{"compound": "tetragonal ordered Ba0.75Ca0.25S", "space_group": "P4/mmm", "system": "in the unit cell of Ba3CaSe4", "method": "HSEsol", "calculated electronic band gap [eV]": 3.12}
{"compound": "ZrCr6Ge6", "space_group": "P6/mmm", "method": "PET-OMat-S (machine-learned potential)", "B0 [GPa]": 159}
{"compound": "triclinic C8H10N2O6", "space_group": "P1", "method": "PBEsol+D3(BJ)", "effective mass of electrons [m_0]": 6.16}
{"compound": "monoclinic Mg3La2LuN3O3", "space_group": "C2/m", "method": "DFT (r2SCAN)", "mean bond length between the La site and its 6 nearest neighbours [angstrom]": 2.564}
{"compound": "cubic perovskite KNbO3", "system": "uniaxial strain ∥ [001]: +2%", "method": "DFT (r2SCAN)", "calculated direct band gap [eV]": 2.563}
{"compound": "orthorhombic K2Ag2TiSe4", "space_group": "C222", "method": "rSCAN", "E_f [eV/atom]": -1.05}
{"compound": "α-rhombohedral B", "system": "+1.6% equibiaxial strain in (11-20)", "method": "hybrid DFT (HSE06)", "V/N [Å^3/atom]": 7.3, "measured": "unstrained B (R-3m): volume 7.32 Å³/atom (diffraction)"}
{"compound": "trigonal Sn2BeCd3Se6", "space_group": "P3m1", "method": "PET-MAD-S 1.6 (machine-learned potential)", "V/N [Å^3/atom]": 29.0}
{"compound": "trigonal Ni2Pd2In5Bi", "space_group": "P3m1", "method": "SevenNet-l3i5 (machine-learned potential)", "V/N [Å^3/atom]": 20.4}
{"compound": "orthorhombic CdMgSeTe", "space_group": "Pmn21", "method": "DFT (r2SCAN)", "hole conductivity effective mass (directional harmonic mean) [m_0]": 0.514, "Voigt–Reuss–Hill shear modulus [GPa]": 15.57, "polycrystalline Young's modulus (Hill) [GPa]": 41.78, "ν (Hill average)": 0.342, "aggregate compressional wave velocity VP [km s⁻¹]": 3.729}
{"compound": "triclinic La2Y3PdPt", "space_group": "P-1", "system": "-0.75% equibiaxial strain in (001)", "method": "DFT (r2SCAN)", "V/N [Å^3/atom]": 28.3}
{"compound": "trigonal BaAl2Zr2O8", "space_group": "P-3", "method": "DFT-PBEsol", "effective mass of electrons [m_0]": 0.54}
{"compound": "rhombohedral As2S2Se", "space_group": "R3m", "system": "(0001) plane strained biaxially by +1%, remaining dimensions unchanged", "method": "PBEsol+D3", "effective mass of electrons [m_0]": 0.17}
{"compound": "rhombohedral NaBrI6", "space_group": "R-3m", "method": "hybrid DFT (HSE06)", "calculated direct band gap [eV]": 2.108, "hole conductivity effective mass (directional harmonic mean) [m_0]": 1.712}
{"compound": "monoclinic Zn3CdHgSeTe4", "space_group": "Pm", "system": "uniaxially strained by +3% along [010], zero transverse strain", "method": "DFT (r2SCAN)", "strain energy Es [meV atom⁻¹]": 5.824, "uniaxial tensile stress (negative in compression) [GPa]": 2.127}
{"compound": "cubic SrPbGe2O6", "space_group": "Fm-3m", "system": "uniaxial strain ∥ [111]: +1.5%", "method": "DFT (LDA)", "strain energy Es [meV atom⁻¹]": 2.676, "uniaxial tensile stress (negative in compression) [GPa]": 5.220}
{"compound": "cubic PtZn7", "space_group": "Fm-3m", "method": "DFT (r2SCAN)", "V/N [Å^3/atom]": 14.0}
{"compound": "orthorhombic GaGdO3", "space_group": "Cmcm", "method": "DFT-PBEsol", "E_f [eV/atom]": -2.73}
{"compound": "Sr2CdZnO2Se2", "space_group": "P3m1", "method": "MACE-MPA-0 (machine-learned potential)", "lowest zone-center optical phonon frequency (negative if imaginary) [1/cm]": 37.79}
{"compound": "cubic W3Sn", "space_group": "Pm-3n", "method": "PET-MAD-S 1.6 (machine-learned potential)", "E_f [eV/atom]": 0.38}
{"compound": "orthorhombic ordered PtGe0.5Si0.5", "space_group": "Pmma", "method": "DFT-PBEsol", "mean density of states in a window of roughly ±0.2 eV centred on EF [states/eV per atom]": 0.169}
{"compound": "SrSc2S3O", "space_group": "Cmc21", "system": "+1.5% biaxial strain in the (001) plane", "method": "PET-OMat-S+D3(BJ) (machine-learned potential)", "V/N [Å^3/atom]": 19.3}
{"compound": "monoclinic Ti2PtSe6", "space_group": "C2/m", "system": "under 1.5 GPa pressure", "method": "DFT (r2SCAN)", "mean density of states in a window of roughly ±0.2 eV centred on EF [states/eV per atom]": 0.105}
{"compound": "Si2CSn", "space_group": "Pmm2", "method": "DFT (r2SCAN)", "E_f [eV/atom]": 0.88}